DFT results

1. YIn4N5 (I4/m): PET-OMAD-S (machine-learned potential) mean atomic volume 12.9 Å^3/atom
2. rock-salt GeSe (Fm-3m): DFT (PBEsol) mean atomic volume 21.4 Å^3/atom; vs observed: GeSe (Pnma): volume 22.57 Å³/atom (diffraction)
3. Li$_{3}$PO$_{4}$ (Pnma, no. 62), -1% biaxial strain in the (001) plane: DFT (PBEsol) (remark: doubtful) m$_{h}$* (harmonic average over directions) 3.637 m0
4. Cd$_{3}$Hg$_{3}$SeTe$_{5}$ (Cm, no. 8), -1% uniaxial strain along [100]: Stillinger-Weber (force field) mean atomic volume 32.7 Å^3/atom
5. ordered Ga$_{0.5}$Al$_{0.5}$As$_{0.5}$Sb$_{0.5}$ (P3m1, no. 156): hybrid DFT (HSE06) computed E$_{g}$^dir 0.831 eV
6. Sn$_{3}$Se$_{2}$Te (Immm, no. 71): PET-OMAD-S (machine-learned potential) lowest optical phonon frequency at Γ (imaginary shown as negative) -37.23 cm^-1
7. Pt$_{3}$Se$_{4}$Te$_{2}$ (P3m1, no. 156): DFT (LDA) mean atomic volume 20.5 Å^3/atom
8. K$_{2}$Bi$_{4}$S$_{7}$ (C2/c, no. 15): DFT (PBEsol) electron band mass 1.04 m0
9. HfWN$_{2}$ (P$\bar{6}$m2, no. 187), at 4 GPa: DFT (PBEsol) mean atomic volume 10.5 Å^3/atom
10. ZrS$_{2}$, nanosheet, +1% biaxial strain in its plane: DFT (PBEsol) lowest optical phonon frequency at Γ (imaginary shown as negative) 156.7 cm^-1
11. ordered In$_{0.875}$Ga$_{0.125}$As$_{0.125}$Sb$_{0.875}$ (R3m, no. 160), -2.4% uniaxial strain along [0001]: PET-OMat-S (machine-learned potential) mean atomic volume 34.5 Å^3/atom
12. quaternary Heusler MnCoNiSn (F-43m): DFT (PBEsol) computed electronic band gap 0.00 eV